Calculated properties

* rhombohedral Zr<sub>3</sub>N<sub>4</sub> [#166]: DFT-r2SCAN V/N 12.3 A^3/atom; vs experiment: Zr3N4 (I-43d): volume = 10.94 Å³/atom (diffraction)
* tetragonal Pt<sub>2</sub>FeNb [#123]: r²SCAN+rVV10 E<sub>f</sub> -0.46 eV per atom
* tetragonal NiRuSc<sub>2</sub> [#123], at p = 5 GPa: DFT-HSE06 V/N 15.5 A^3/atom
* CaNi3Al2 [P6/mmm]: DFT-r2SCAN V/N 14.9 A^3/atom
* TiVCr4 [F-43m]: DFT-HSE06 calculated band-gap energy 0.00 eV
* trigonal RuInCsH<sub>6</sub> [#149]: DFT-HSE06 calculated band-gap energy 3.34 eV
* YPtNi [Imma]: PBEsol+DMFT largest screened d-shell local moment in the paramagnetic phase 0.068 μB, instantaneous d-shell moment (maximum over sites) 1.028 μB, quasiparticle mass enhancement 1.220
* rhombohedral InHf<sub>2</sub>N [#166]: rev-vdW-DF2 (remark: without LO-TO splitting) maximum zone-center phonon frequency (no LO-TO splitting) 531 cm^-1
* monoclinic Sc<sub>3</sub>HF<sub>2</sub>Br<sub>3</sub>I<sub>3</sub> [#8]: B3LYP (remark: doubtful: it includes the strain energy of another functional's geometry) enthalpy of mixing ΔH<sub>mix</sub> from the R3m end members ScHBrI and ScFBrI -4.947 meV/atom
* wurtzite ZnS, -1% isotropic strain within the (10-10) plane: DD-RSH-CAM calculated smallest valence-to-conduction band gap at the same k-point 4.060 eV; vs experiment: unstrained ZnS (P63mc): band gap = 3.87 eV
* tetragonal Pt<sub>2</sub>WTi<sub>3</sub> [#123]: PBEsol+SOC calculated band-gap energy 0.00 eV
* rhombohedral ordered Mg<sub>0.4</sub>Hg<sub>0.2</sub>Zn<sub>0.4</sub>Te [#160], [0001], [11-20] shear strain component = +2.25%: DFT-HSE06 calculated smallest valence-to-conduction band gap at the same k-point 1.426 eV, strain energy per atom 0.721 meV/atom, shear stress 0.319 GPa
* tetragonal Al<sub>2</sub>BAs<sub>3</sub> [#119], in the unit cell of Al<sub>2</sub>BP<sub>3</sub>: B3LYP calculated band-gap energy 2.04 eV
* orthorhombic Ag<sub>4</sub>CaP<sub>2</sub> [#65], at p = 2.5 GPa: DFT-r2SCAN V/N 17.9 A^3/atom
* Sr2CaSe3 [P-3m1]: DFT (LDA) (remark: doubtful: it includes the strain energy of another functional's geometry) E<sub>f</sub> -2.08 eV per atom
* monoclinic Y<sub>3</sub>GeSe<sub>2</sub> [#12]: mBEEF density of states N(E) averaged over approximately E<sub>F</sub> ± 0.4 eV 0.298 states/eV per atom
* Ti3Ag [P4/mmm]: DFT (LDA) (remark: doubtful: it includes the strain energy of another functional's geometry) E<sub>f</sub> -0.03 eV per atom
* VMoIrRh [Pmmm]: DFT-PBEsol softest optical mode frequency at q = 0 (negative if unstable) 110.8 cm^-1, λ 0.619, electronic MFP λ<sub>e</sub> (T = 300 K) 5.657 nm
* tetragonal Sn<sub>2</sub>Ni<sub>2</sub>PbO<sub>7</sub> [#139]: SevenNet-0 (machine-learned potential) (remark: not the ground state) second-order elastic constant C<sub>44</sub> 49.10 GPa, ν<sub>VRH</sub> 0.328, aggregate compressional wave velocity V<sub>P</sub> 5.606 km/s, polycrystalline shear wave velocity 2.835 km/s, Debye characteristic temperature from elastic data 408.4 K
* cubic Zn<sub>2</sub>Si [#225], -1% isotropic strain within the (001) plane: HSE12s (remark: without LO-TO splitting) maximum zone-center phonon frequency (no LO-TO splitting) 237 cm^-1
* tetragonal SnLiCa [#139]: r²SCAN+SOC density of states N(E) averaged over approximately E<sub>F</sub> ± 0.2 eV 0.496 states/eV per atom
* ZrPb2CGe2 [I-4m2]: DFT-r2SCAN V/N 23.6 A^3/atom
* Zr2Ta2GeSi [P4mm]: DFT-r2SCAN lattice constant a 3.787 Å, lattice constant c 7.484 Å, theoretical density 9.982 g/cm3, mean nearest-neighbour distance 2.631 Å
* BiSbSe2Te [P21/m]: rVV10 softest optical mode frequency at q = 0 (negative if unstable) 36.96 cm^-1